Simulation summary

Q: What does PET-MAD-S 1.6 (machine-learned potential) give for TaTi₃Bi₂P₂ (space group P3m1, no. 156)?
A: The volume per atom is 19 Å³/atom.

Task: estimate the r2SCAN result for Cd3Al2Se6 (space group R3).
Answer: volume per atom 28 Å³/atom

Task: estimate the r2SCAN result for Sr₂Ni₄GeP₃ (space group Amm2, no. 38).
Answer: volume per atom 17 Å³/atom

Q: What does r2SCAN give for Ba2FeF6 (space group I4/mmm) (spins alternating (110) planes)?
A: The volume per atom is 15 Å³/atom.

Task: estimate the PBEsol result for Hf₆PtSn (space group R3̄, no. 148).
Answer: volume per atom 20 Å³/atom

Q: What does PET-OMat-S (machine-learned potential) give for AuPTe (space group Cm, no. 8) (uniaxial [010] strain of +1.2%) (remark: doubtful: it relaxed to a cell whose proportions differ from the given one's by over 8%)?
A: The volume per atom is 25 Å³/atom.

Task: estimate the EAM (force field) result for PdCo₆ (space group C2/m, no. 12).
Answer: volume per atom 12 Å³/atom

Q: What does HSE06 give for Nb₃Mo₃SnGe (space group R3, no. 146)?
A: The volume per atom is 16 Å³/atom.

Task: estimate the GAM result for Sr4Te3 (space group R-3m) (-1.6% uniaxial strain along [1-100]).
Answer: volume per atom 43 Å³/atom

Measurements on unstrained Gd2O3 (Ia-3) find a volume of 15.80 Å³/atom (293 K, diffraction).
Task: estimate the SOGGA11 result for hexagonal Gd₂O₃ (+0.5% (101̄0) biaxial strain).
Answer: volume per atom 14 Å³/atom

Q: What does r²SCAN+D4 give for C₆H₅BrN₂ (space group P1̄, no. 2) (at 2 GPa)?
A: The volume per atom is 11 Å³/atom.

Task: estimate the PET-OMat-S (machine-learned potential) result for Fe₃CuO (space group Pm3̄m, no. 221).
Answer: volume per atom 14 Å³/atom

Task: estimate the PBEsol result for Zr₃Nb₃Ge₂Si (space group P6̄2m, no. 189).
Answer: volume per atom 18 Å³/atom

Q: What does r2SCAN give for Hf₂ZrCo (space group Cmc2₁, no. 36) (uniaxial [100] strain of -1.6%)?
A: The volume per atom is 19 Å³/atom.

Q: What does SevenNet-0 (machine-learned potential) give for tI16-B₂CO?
A: The volume per atom is 6 Å³/atom.

Task: estimate the MEAM (force field) result for Mn₁₄CrCo (space group P4/mmm, no. 123) (at 4 GPa).
Answer: volume per atom 12 Å³/atom

In the lab, unstrained CuAlSe2 (I-42d) shows a volume of 21.54 Å³/atom (diffraction).
Q: What does PBEsol give for chalcopyrite CuAlSe₂ (uniaxial [001] strain of -1%)?
A: The volume per atom is 21 Å³/atom.

Experimentally, C10H22MnN4O16P4 (P-1) at ambient pressure has a volume of 9.59 Å³/atom (291 K, diffraction).
Q: What does rVV10 give for C10H22MnN4O16P4 (space group P-1) (at 7.5 GPa)?
A: The volume per atom is 8 Å³/atom.

Experimentally, TaS2 (Fmm2) has a volume of 35.06 Å³/atom (diffraction).
Q: What does r²SCAN+D3(BJ) give for TaS2 (space group Pa-3)?
A: The volume per atom is 18 Å³/atom.

Task: estimate the PET-OMat-S+D3(BJ) (machine-learned potential) result for SiCl₄ (space group I4̄3m, no. 217).
Answer: volume per atom 33 Å³/atom

Task: estimate the vdW-DF2 result for Pb2MgZnSe4 (space group Pmmm).
Answer: volume per atom 29 Å³/atom

Q: What does PBEsol give for RhPdO₂ delafossite (uniaxial [0001] strain of -2.4%)?
A: The volume per atom is 12 Å³/atom.

Experiment gives In2O3 (R-3c) a volume of 12.61 Å³/atom (diffraction).
Q: What does BLYP give for corundum-type In₂O₃?
A: The volume per atom is 14 Å³/atom.

Task: estimate the PET-MAD-S 1.6 (machine-learned potential) result for Pd6SiC2 (space group P-6).
Answer: volume per atom 13 Å³/atom